formula, space group, case, method, result, experimental value
In2GaAlAs4, Pmm2, -, GW (G₀W₀@HSE06), calculated direct band gap 1.214 eV, -
Ga4B3As7, #160, -, DFT (PBEsol), calculated direct band gap 0.195 eV, -
Zn2SSe, I-42d, +0.5% biaxial strain in the (110) plane, DFT (r2SCAN), calculated direct band gap 2.216 eV, -
Li2O, Pnma, -, DFT (PBEsol), calculated direct band gap 5.659 eV, -
TaNO, I41md, +1.5% biaxial strain in the (001) plane, B3LYP, calculated direct band gap 2.880 eV, "unstrained TaNO (C2/m): smallest direct gap 2.59 eV (powder, optical)"
MgHg2Zn3S6, #156, -, GW (G₀W₀@HSE06), calculated direct band gap 2.156 eV, -
Rb2BaThSe4, #10, -, HISS, calculated direct band gap 2.991 eV, -
GeSb4STe6, P-3m1, -, hybrid DFT (HSE06), calculated direct band gap 0.486 eV, -
Al2SSe2, #9, -, PBE0, calculated direct band gap 4.388 eV, -
BaHfIrAl, #216, -, hybrid DFT (HSE06), calculated direct band gap 1.173 eV; median energy of optical transitions 2.368 eV, -
Al2Te5, Cmc21, -, HSE06+D3, calculated direct band gap 1.846 eV, -
ZnCN2, I-42d, "-1.5% uniaxial strain along [110], other dimensions held", DD-r2SCANH, calculated direct band gap 6.561 eV, -
ordered In0.6Ga0.2Al0.2Sb, #160, -, hybrid DFT (HSE06), calculated direct band gap 0.286 eV, -
BaZnO2, Cmcm, +1% biaxial strain in the (010) plane, DD-r2SCANH, calculated direct band gap 4.870 eV, -
Na3SbTe3, #160, -, evGW0@PBEsol, calculated direct band gap 1.545 eV, -
CaGeO3, Cmcm, on the lattice of CaSnO3, r2SCAN+SOC, calculated direct band gap 1.958 eV, -
ordered Mg0.5Hg0.5Se, #12, -, GW (G₀W₀@PBEsol), calculated direct band gap 2.154 eV, -
Mg2ZnHg3Se3Te3, #8, -, HISS, calculated direct band gap 1.182 eV, -
ZnPtH6, #148, -, hybrid DFT (HSE06), calculated direct band gap 3.310 eV; Voigt–Reuss–Hill shear modulus 23.71 GPa; E_VRH 55.95 GPa; elastic tensor component C11 57.99 GPa; elastic tensor component C12 3.65 GPa; elastic tensor component C13 14.13 GPa, -
SnCdHgZnS4, #6, -, DSH+SOC, calculated direct band gap 2.929 eV, -
ordered BeZnTe0.5Se1.5, #6, +2% biaxial strain in the (100) plane, HSE12, calculated direct band gap 2.587 eV; energy difference ΔE with respect to the unstrained lattice 7.490 meV per atom; average of the two in-plane principal stresses (tension taken as positive) 2.736 GPa, -
ordered W0.75Mo0.25Se2, #187, "+2.4% biaxial strain in the (0001) plane, other dimensions held", hybrid DFT (HSE06), calculated direct band gap 1.357 eV, -
BaSr2O3, P-3m1, -, hybrid DFT (HSE06), calculated direct band gap 4.179 eV, -
Cd4SbAsBr2, I-4, -, optB88-vdW, calculated direct band gap 0.526 eV, -
sodium carbide, #189, -, hybrid DFT (HSE06), calculated direct band gap 4.513 eV, -
BaSrB2Se5, P1, on the lattice of BaSrB2S5, DFT (PBEsol), calculated direct band gap 1.648 eV, -
Sn3ZnO4, #38, -, vdW-DF3-opt2, calculated direct band gap 1.992 eV, -
magnesium oxide, #216, -, GW (G₀W₀@r2SCAN), calculated direct band gap 6.122 eV, "MgO (magnesia, Fm-3m): band gap 7.8 eV"
Ga2LuAlS6, R3, -, hybrid DFT (HSE06), calculated direct band gap 2.141 eV, -
In2BiSbS6, #31, -, RS-DDH, calculated direct band gap 2.484 eV, -
ordered Mg0.4Zn0.6O, #166, -, hybrid DFT (HSE06), calculated direct band gap 3.919 eV, "Mg0.4Zn0.6O (alloy, wurtzite, P63mc): optical gap 4.35 eV (film, 298 K, approximate, excitonic absorption edge, barrier layers, optical transmittance)"
ordered AlAs0.2Sb0.8, #119, -, HISS+SOC, calculated direct band gap 1.608 eV, -